First-principles data

Task: estimate the DFT-PBEsol result for Sr2Pd3ZnGe4 (P-4m2) (uniaxially strained by -1% along [001]).
Answer: average volume per atom 19.3 A^3/atom

Task: estimate the BEEF-vdW result for MoTa2SnSe8 (P2/m) (remark: doubtful: it includes the strain energy of another functional's geometry).
Answer: E_form -0.57 eV per atom

Task: estimate the GW (G₀W₀@PBEsol) result for Sr2Zr3O8 (C2/m).
Answer: calculated energy gap 5.90 eV

Q: What does SevenNet-0 (machine-learned potential) give for Ca4PbO5 (I4)?
A: The E_form is -2.55 eV per atom.

Q: What does rVV10 give for C14H14N4O4 (P-1) (at 4 GPa) (remark: without LO-TO splitting)?
A: The highest optical phonon frequency at Γ is 3182 cm⁻¹.

Task: estimate the SCAN+rVV10 result for VMn3Te8 (R-3m).
Answer: electronic density of states near the Fermi level (within about 0.4 eV) 0.393 states/eV per atom, spin polarization P close to the Fermi level 60.50 % and largest local spin magnetic moment μ_spin 3.577 μ_B

Task: estimate the B3LYP result for ZnV2O6 (C2/m) (in the unit cell of CdV2O6).
Answer: calculated minimum direct energy gap 4.047 eV
Experimentally, unstrained ZnV2O6 (C2/m) has a smallest direct gap of 2.6 eV (powder, diffuse reflectance).

Task: estimate the PET-OMat-S (machine-learned potential) result for ScPtCuSn (F-43m).
Answer: E_form -0.67 eV per atom